Calculated properties

Task: estimate the HSE06 hybrid DFT result for MgSe₄Zn₃ (Pm).
Answer: computed VBM–CBM gap 2.56 eV

Task: estimate the mBEEF result for C22H24S2 (P-1).
Answer: computed VBM–CBM gap 2.99 eV

Q: What does DFT (PBEsol) give for Ta8Sb (I4/mmm)?
A: The mean density of states in a window of roughly ±0.2 eV centred on EF is 0.977 states/eV per atom.

Task: estimate the TASK result for AsAu₂LaSb (P4/nmm) (using the LaPd₂SbAs cell parameters) (remark: doubtful).
Answer: mean density of states in a window of roughly ±0.2 eV centred on EF 0.209 states/eV per atom

Task: estimate the HSE06 hybrid DFT result for AgCuPdS₄ (Imma) (under 6 GPa pressure) (remark: doubtful: the average over energy may be far from the value at the Fermi level itself, and can even change the other way).
Answer: mean density of states in a window of roughly ±0.4 eV centred on EF 0.189 states/eV per atom

Q: What does r2SCAN meta-GGA give for Ti2Ir (Fd-3m) (+2.4% biaxial strain in the (111) plane, other dimensions held)?
A: The average distance from each atom to its closest neighbor is 2.606 Å, the minimum first-shell distance around Ir is 2.584 Å and the maximum first-shell bond length around iridium is 2.664 Å.

Q: What does HSE06 hybrid DFT give for MgPb₃S₂SeTe (I4mm) (uniaxial strain ∥ [110]: +1.6%, transverse dimensions constant)?
A: The threshold energy for strong absorption (10 per micrometer) is 2.062 eV, the optical reflectance for 589 nm light is 41.06 %, the refractive index n (λ = 589 nm) is 4.493, the extinction coefficient κ (λ = 589 nm) is 0.567, the refractive index n (λ = 193 nm) is 1.357 and the extinction coefficient κ (λ = 193 nm) is 1.877.

Task: estimate the r2SCAN meta-GGA result for Li₆O₆U (R-3m) (ε_[1-100] = +3%, uniaxial).
Answer: cell parameter a 8.531 Å, c lattice constant 7.321 Å, crystal density 4.146 g/cm^3, average distance from each atom to its closest neighbor 1.955 Å, minimum first-shell distance around U 2.091 Å and maximum first-shell bond length around uranium 2.108 Å
Experiment gives unstrained Li6O6U (R-3m) a = 8.338, c = 7.352 Å (diffraction).

Task: estimate the SevenNet-l3i5 (machine-learned potential) result for NbPd₇ (Fm-3m) (under 3 GPa pressure).
Answer: bulk modulus B0 218 GPa

Q: What does r2SCAN meta-GGA give for Pt₃V₂ (Immm)?
A: The cell volume per atom is 14.3 A^3/atom.

Q: What does PBEsol+DMFT give for FePt3Pd12 (P4/mmm)?
A: The computed VBM–CBM gap is 0.00 eV.

Q: What does MS-PBEl give for Co₂NbRu₂Ti (Imm2) (remark: doubtful: it includes the strain energy of another functional's geometry)?
A: The ΔHf is -0.17 eV atom⁻¹.